Simulation summary

With HSE06 hybrid DFT, we obtain for NNbTa in P4/nmm, tetragonal a computed band gap Eg of 0.0 eV.

Measurements on InS (Pnnm) at ambient pressure find a volume of 23.29 Å³/atom (diffraction). With rSCAN, we obtain for InS in Fm3̄m, cubic (under an applied pressure of 1.5 GPa) an atomic volume of 22 Å³ per atom.

With r2SCANh, we obtain for H₃LiO₂ in C2/m, monoclinic (biaxially strained by +0.75% in the (001) plane) a computed band gap Eg of 6.5 eV.

With r2SCAN meta-GGA, we obtain for AsCa₄N₂PZn₂ in Pm, monoclinic a computed minimum direct energy gap of 1.558 eV.

Calculations on PoS₂Sn₆Te₃ in C2/m, monoclinic with SOGGA yield an optical reflectivity at a wavelength of 589 nm of 72.81 %, a n at 589 nm of 3.475, an extinction coefficient at 589 nm of 5.576, a n at 193 nm of 1.188 and an extinction coefficient at 193 nm of 2.069.

With DFT (PBEsol), we obtain for O₆Pd₂Ti in P3̄1m, trigonal (cell parameters taken from ZrPd₂O₆) a C33 of 184.4 GPa, a C44 of 108.9 GPa, a VRH Poisson's ratio of 0.248, a polycrystalline P-wave velocity of 6.797 km s⁻¹, a transverse elastic wave velocity in the polycrystal of 3.934 km s⁻¹ and a ΘD (elastic) of 580.2 K.

With SevenNet-l3i5 (machine-learned potential), we obtain for RbKSc2As2O in I4mm a frequency of the lowest Γ-point optical mode (negative values denote imaginary frequencies) of 67.81 1/cm.

With vdW-DF-C09, we obtain for Mg₂Pb₃SSe₄ in R3m, rhombohedral a hole eff. mass (directional harmonic avg.) of 1.240 m_e.

Calculations on Al₃Cu₅Ni₄ in P3m1, trigonal with DFT (PBEsol) yield a DOS within ~0.4 eV of EF of 0.473 states/eV per atom.

Measurements on unstrained V3Pd (A15, Pm-3n) find a band gap of 0 eV (a metal, no gap). With HSE06 hybrid DFT, we obtain for A15 V3Pd in Pm-3n (+1.2% shear strain between [110] and [001]) a computed band gap Eg of 0.0 eV.

With WC, we obtain for Mn₃Ni₇PdPt in Pmmm, orthorhombic (under an applied pressure of 6 GPa) a magnetization M of 1.2 μB per atom.

As measured, STl2 (P-3m1) has a volume of 28.71 Å³/atom (diffraction). With r2SCAN meta-GGA, we obtain for STl₂ in P3̄m1, trigonal an atomic volume of 32 Å³ per atom.

Calculations on KCu2PO4 in I-42m with HSE06 hybrid DFT (remark: doubtful: it includes the strain energy of another functional's geometry) yield an E_f of -1.6 eV/atom.

With r2SCAN meta-GGA, we obtain for Pd₂Si₃TiZr₂ in Cmc2₁, orthorhombic (cell parameters taken from Zr₂TiCo₂Si₃) an average nearest-neighbor distance ⟨dNN⟩ of 2.424 Å and an avg. NN distance at the Pd site (4 neighbors) of 2.375 Å.

With DFT-LDA, we obtain for PtSe₆TiV in P3m1, trigonal (remark: doubtful: it includes the strain energy of another functional's geometry) an E_f of -0.7 eV/atom.

Calculations on C₃S₈ in P1̄, triclinic (under an applied pressure of 2 GPa) with MACE-MPA-0+D3(BJ) (machine-learned potential) (remark: without LO-TO splitting) yield a top zone-centre optical mode of 1411 1/cm.

With DFT-LDA, we obtain for Hg₂PbSeTe₂ in P3m1, trigonal (under an applied pressure of 2 GPa) a computed band gap Eg of 0.0 eV.

Calculations on BSbSe in R3̄m, rhombohedral with MS-B86bl (remark: doubtful: it includes the strain energy of another functional's geometry) yield an E_f of 0.5 eV/atom.

Calculations on CN₃Ti₅W₃ in Imm2, orthorhombic (under an applied pressure of 2 GPa) with r2SCAN meta-GGA yield a distance from N to its farthest first-shell neighbor of 2.135 Å and a volumetric strain of -0.763 %.

Calculations on Lu2SbBi in R-3m with PET-OMat-S (machine-learned potential) yield an atomic volume of 29 Å³ per atom.

Calculations on Al₂AsBP₂ in I4̄m2, tetragonal with r2SCAN meta-GGA yield an E_f of -0.4 eV/atom.

In the lab, O3RbU (Pm-3m) shows a volume of 16.15 Å³/atom (diffraction). With SevenNet-l3i5 (machine-learned potential), we obtain for perovskite O₃RbU an atomic volume of 17 Å³ per atom.

Calculations on B20 AlPt in P2₁3, cubic with DFT (PBEsol) yield an atomic volume of 14 Å³ per atom.

Calculations on NTi₃Zr₃ in P1, triclinic (under an applied pressure of 3 GPa) with DFT (PBEsol) yield an atomic volume of 17 Å³ per atom.